DFT results

When RbAu3Se2 (space group P-3m1) is calculated with GLLB-SC, the electron effective mass is 0.41 electron masses.

When magnesium zinc oxide (MgZnO₂) (space group P3m1) is calculated with PBEsol, the electron effective mass is 0.25 electron masses.

We ran MACE-MPA-0 (machine-learned potential) on Au2PtSnO4 (space group P-3m1) and found that its elastic constant C44 is 13.98 GPa, its Poisson's ratio (Hill average) is 0.426, its longitudinal speed of sound in a polycrystal is 3.462 km/s, its transverse speed of sound in a polycrystal is 1.246 km/s and its elastic Debye temperature is 169.8 K.

When Ta₄NbWCN₅ (space group Pm) (+1.5% uniaxial strain along [010]) is calculated with PBE, the volume is 11.6 Å³ per atom.

We ran PET-MAD-S 1.6 (machine-learned potential) on VTiGeSi3 (space group C2) and found that its volume is 13.6 Å³ per atom.

We ran PBE on cubic BaZrO3 (space group Pm-3m) and found that its volume is 15.1 Å³ per atom. As measured, it has a volume of 14.73 Å³/atom (diffraction).

We ran PET-OMat-S (machine-learned potential) on tantalum tungsten carbide (TaWC₂) (space group P4/mmm) and found that its shear modulus (Hill average) is 166.6 GPa, its Young's modulus (Hill average) is 429.6 GPa, its elastic constant C11 is 548.0 GPa, its elastic constant C12 is 289.8 GPa, its elastic constant C13 is 173.0 GPa and its elastic constant C33 is 692.3 GPa.

We ran MS2 on SrAs₂O₆ (space group P3̄1m) and found that its hole mass (harmonic mean over directions) is 3.423 m_e.